D03-ordered Fe3Al, Ni-for-Al substitution (NiAl), site fraction 1/8
functional: LDA
remark: doubtful: it includes the strain energy of another functional's geometry
ΔE_sub: 1.6 eV

Ca2ScSbO6 (P21/c), (010) surface, 5.6 Å film
functional: MACE-MPA-0+D3(BJ) (machine-learned potential)
surface energy σ: 1.6 J m⁻²

pyrochlore Ca2Nb2O7, Ag-for-Ca substitution (AgCa), site fraction 1/8
functional: DD-RSH-CAM
remark: doubtful
calculated largest spacing between adjacent energy levels near the Fermi level: 2.765 eV
measured: undoped Ca2Nb2O7 (phase not stated): band gap 4.3 eV (powder)

La2Y3LuO9 (P3m1), neutral Y vacancy (site 2 of 3), 45-atom cell, from the pure elements
functional: r²SCAN+D3(BJ)
remark: doubtful: it includes the strain energy of another functional's geometry
ΔEf: 14.1 eV

SrCa4Au2, film, in (001) orientation,, approximately 8 Å thick, indexed in the ordered unit cell, with Y on the outermost Ca sites
functional: PBEsol
electron work function: 2.7 eV

Ba5ZnIn2 (Pbam), (010) surface, 14.1 Å film
functional: PBEsol
electron work function: 2.1 eV

ScVFe4 (F-43m), Ta-for-Sc substitution (Ta(Sc)), site fraction 1/4
functional: mBEEF
remark: doubtful
electronic density of states near the Fermi level (within about 0.4 eV): 0.838 states/eV per atom
spin polarization P close to the Fermi level: -39.90 %
total spin moment per cell: 23.73 μB
maximum atom-resolved spin moment: 2.447 μB

Rb2Al3 (I4/mmm)
functional: PBEsol
E_form: 0.1 eV/atom

IrBiSe (P213), (001) slab, d_slab = 9.4 Å
functional: HSE12s+SOC
calculated energy gap: 0.3 eV

TaW3Mo3N7 (Cm)
functional: HISS
electronic density of states near the Fermi level (within about 0.4 eV): 0.388 states/eV per atom

BaAgBiS3 (P21/m), neutral Ba-on-Bi antisite (BaBi), periodic cell with 24 atoms
functional: MS-B86bl
remark: doubtful
total spin moment per cell: 0.330 μB
maximum atom-resolved spin moment: 0.043 μB

Sc4BiAsSe2 (P2/m)
functional: HSE06
electronic density of states near the Fermi level (within about 0.4 eV): 0.348 states/eV per atom

GaAlO3 (R3c)
functional: WC
calculated energy gap: 3.7 eV
measured: GaAlO3 (alloy, R-3c): band gap 6.45 eV (film, XPS energy-loss onset)

Ti3AlC (Cmcm), neutral Ti monovacancy (VTi) (15-fold site), 30-atom supercell, referenced to the pure elements
functional: PBEsol
ΔEf: 4.5 eV

B2 RhGa (Pm-3m)
functional: r2SCAN
volume: 14 A^3/atom
measured: volume 13.55 Å³/atom (diffraction)

AuAsTe (P-1), neutral interstitial Ar atom (Ar(i)), periodic cell with 30 atoms
functional: r2SCAN
electronic density of states near the Fermi level (within about 0.4 eV): 0.325 states/eV per atom